DFT results

NaBr·H2O (space group Pmma)
functional: r2SCAN+rVV10
mean atomic volume: 15.4 Å3/atom

Ba2CaAs2 (space group Ibam)
functional: PBE
mean atomic volume: 36.2 Å3/atom

BaGdAuSe3 (barium gadolinium gold selenide) (space group Cmcm)
functional: PBE
mean atomic volume: 27.6 Å3/atom
experimental value: volume 26.25 Å³/atom (diffraction)

K2O11P4 (space group C2)
functional: r2SCAN
mean atomic volume: 16.0 Å3/atom

Pb3WO6 (space group Pc)
functional: r2SCAN
mean atomic volume: 16.3 Å3/atom

Cu2MnBr6 (copper manganese bromide) (space group C2/m)
functional: r2SCAN+U+rVV10
mean atomic volume: 24.2 Å3/atom

SrCo2O4 (strontium cobalt oxide) (space group Ama2)
functional: r2SCAN+U
mean atomic volume: 14.2 Å3/atom

CsMo3O9 (cesium molybdenum oxide) (space group C2/m)
functional: r2SCAN+rVV10
mean atomic volume: 14.9 Å3/atom
experimental value: volume 15.06 Å³/atom (diffraction)

NiMnI (nickel manganese iodide) (space group P-3m1)
functional: r2SCAN+rVV10
mean atomic volume: 21.7 Å3/atom

Sc2Ni6Be11 (space group R-3m), no spin
functional: r2SCAN
mean atomic volume: 10.0 Å3/atom

slaked lime (space group C2/c)
functional: r2SCAN+rVV10
mean atomic volume: 9.5 Å3/atom
experimental value: Ca(OH)2 (P-3m1): volume 11.04 Å³/atom (diffraction)

Br4Cs2F2Ta (space group C2/m)
functional: r2SCAN+rVV10
mean atomic volume: 31.7 Å3/atom

Lu2AlO4Br (space group Cmcm)
functional: PBE
mean atomic volume: 14.4 Å3/atom

Cs2CrF4 (cesium chromium fluoride) (space group C2/m)
functional: r2SCAN+U
mean atomic volume: 22.7 Å3/atom

BaLaScO4 (space group Cmc21)
functional: PBE
mean atomic volume: 15.9 Å3/atom

CuNiO2 (space group P63/mmc)
functional: r2SCAN
mean atomic volume: 10.3 Å3/atom